First-principles data

DFT (r2SCAN) predicts that Cd₂Zn₃Se₅ (space group #160) (on the lattice of Mg2Zn3Se5) (remark: without LO-TO splitting) has a highest-frequency Γ mode without LO–TO splitting of 247 1/cm.
hybrid DFT (HSE06) gives Cd₂HgMgSe₄ (space group #25) (on the lattice of Cd2HgMgS4) (remark: without LO-TO splitting) a highest-frequency Γ mode without LO–TO splitting of 353 1/cm.
PET-OMAD-S (machine-learned potential) predicts that Zn₄Sb₂IBr (space group #82) (remark: without LO-TO splitting) has a highest-frequency Γ mode without LO–TO splitting of 243 1/cm.
In experiments on NO2 (Im-3) at ambient pressure, the highest zone-centre phonon is 1724 cm⁻¹ (Raman). PET-MAD-S 1.6+D3(BJ) (machine-learned potential) gives NO₂ (space group #204) (at 1 GPa) (remark: without LO-TO splitting) a highest-frequency Γ mode without LO–TO splitting of 1789 1/cm.
DFT-PBEsol predicts that LiPbTeF (space group #129) (at 6 GPa) (remark: without LO-TO splitting) has a highest-frequency Γ mode without LO–TO splitting of 422 1/cm.
hybrid DFT (HSE06) gives SrTe (space group P63/mmc) (at 4.5 GPa) (remark: without LO-TO splitting) a highest-frequency Γ mode without LO–TO splitting of 182 1/cm.
DFT (r2SCAN) predicts that MgHgBeS3 (space group Imm2) (-3% biaxial strain in the (001) plane) (remark: without LO-TO splitting) has a highest-frequency Γ mode without LO–TO splitting of 558 1/cm.
PET-OMat-S (machine-learned potential) predicts that Ta₂CrMn₂Co (space group #12) (remark: without LO-TO splitting) has a highest-frequency Γ mode without LO–TO splitting of 334 1/cm.
DFT (r2SCAN) predicts that BaSr₃O₄ (space group #221) (at 2 GPa) (remark: without LO-TO splitting) has a highest-frequency Γ mode without LO–TO splitting of 309 1/cm.
SevenNet-0 (machine-learned potential) predicts that Ba2ScFeO6 (space group Fm-3m) (remark: not the ground state; without LO-TO splitting) has a highest-frequency Γ mode without LO–TO splitting of 490 1/cm.
rVV10 gives Au₃SF₂ (space group #71) (remark: without LO-TO splitting) a highest-frequency Γ mode without LO–TO splitting of 291 1/cm.
DFT-PBEsol gives KLiHgF₆ (space group #149) (remark: without LO-TO splitting) a highest-frequency Γ mode without LO–TO splitting of 452 1/cm.
DFT-PBEsol predicts that TiMoCAs (space group #186) (remark: without LO-TO splitting) has a highest-frequency Γ mode without LO–TO splitting of 648 1/cm.
DFT-PBEsol predicts that Mg₂NiPd (space group #225) (on the lattice of Mg2NiCu) (remark: without LO-TO splitting) has a highest-frequency Γ mode without LO–TO splitting of 318 1/cm.
DFT (r2SCAN) gives K₂HgSnSe₄ (space group #121) (-1.5% biaxial strain in the (001) plane) (remark: without LO-TO splitting) a highest-frequency Γ mode without LO–TO splitting of 240 1/cm.
PET-OMat-S (machine-learned potential) predicts that Co2TiSi2 (space group I4/mmm) (remark: without LO-TO splitting) has a highest-frequency Γ mode without LO–TO splitting of 528 1/cm.